Simulation summary

formula, space group, system, theory, remark, formation energy [eV/atom], experimental value
double perovskite Ba2EuSbO6, -, -, LDA, -, -2.84, -
trigonal Mg3Bi2, -, -, r2SCAN, -, -0.32, "formation enthalpy = -155 kJ/mol (La2O3 type (D5_2), 298 K)"
K2AgVS4, "Fddd, #70", -, PBE, -, -0.96, -
chalcopyrite AgInTe2, -, -, PBE, -, -0.29, formation enthalpy = -123 kJ/mol
Pb4FeSb6S14, "P21/c, #14", -, PBEsol, -, -0.37, -
Sc2Co, "I4/mcm, #140", -, LAK, -, -0.05, "formation enthalpy = -80.2 kJ/mol, or -0.277 eV per atom (give or take 0.02, by direct synthesis calorimetry)"
Cs2CuNbSe4, "Fddd, #70", -, rev-vdW-DF2, -, -1.00, -
ceria (CeO2), "Fm-3m, #225", -, PBE+D3, -, -3.48, "formation enthalpy = -260.2 kcal/mol (fluorite, 298 K)"
OsO4, "C2/c, #15", -, BLYP, it relaxed far from the starting structure, -1.19, "formation enthalpy = -93.4 kcal/mol (yellow, c II, 298 K)"
NdAlGe, "I41md, #109", -, B3LYP, -, -0.76, -
corundum-type Mg4Ta2O9, -, -, optB88-vdW, -, -3.13, -
EuPd2Si2, "I4/mmm, #139", -, HSE06, -, -0.82, -
RbBiGeS4, "P21/c, #14", -, "r²SCAN, corrected for spin-orbit coupling", -, -0.71, -
cyanospinel K2Hg(CN)4, -, -, PBE+D3, -, 0.04, "formation enthalpy = -32.2 kJ/mol, or -0.0303 eV/atom"
alpha-ThC2, "C2/c, #15", -, LDA, -, -0.24, "formation enthalpy = -117.2 kJ/mol (monoclinic, 298 K)"
witherite (BaCO3), "Pnma, #62", -, vdW-DF2, -, -2.45, "formation enthalpy = -1219 kJ/mol (witherite, 298 K)"
GdFe3(BO3)4, R32, -, PBE+D3, D3 may have made this false, -2.11, -
Ba2HgS5, "Pnma, #62", -, r²SCAN+D3, -, -1.39, -
CoP2, P21/c, -, r²SCANh, -, -0.46, -
NbF5, "C2/m, #12", on the r2SCAN+rVV10 structure, RPA, -, -3.08, "formation enthalpy = -1814 kJ/mol, or -3.133 eV/atom (MoF5 type)"
α′-NaV2O5, -, -, PBEsol, -, -2.39, -
orthorhombic CuFe2S3, -, -, revPBE, -, -0.36, -
olivine-type LiMgPO4, -, -, PBE+D3, -, -2.62, -
pyrite-type NiSe2, Pa-3, -, PBE, -, -0.23, "formation enthalpy = -115.5 kJ/mol (298.15 K, direct reaction calorimetry)"
OsO2, "P42/mnm, #136", -, HSE06+D3, -, -0.86, formation enthalpy = -70.4 kcal/mol (298 K)
Cs3Sb2Br9, "P-3m1, #164", -, r²SCANh, -, -1.36, -
alpha-MnAs, P63/mmc, -, "BEEF-vdW, with its ensemble's spread", -, -0.24, formation enthalpy = -13.7 kcal/mol (298 K)
tetragonal BiOI, P4/nmm, -, vdW-DF3-opt2, -, -1.07, -
2-MnP4, P-1, -, r²SCAN+D3, -, -0.40, -
Li4GeS4, Pnma, -, r2SCAN, -, -1.21, -
pyrite-type MnTe2, -, -, "PET-OMATPES (a learned potential that was trained on r²SCAN), at its own relaxed structure and not DFT's", -, -0.45, "formation enthalpy = -123.4 kJ/mol (cubic, 298 K)"
VAu2, "Cmcm, #63", -, HSE06+D3, -, -0.26, -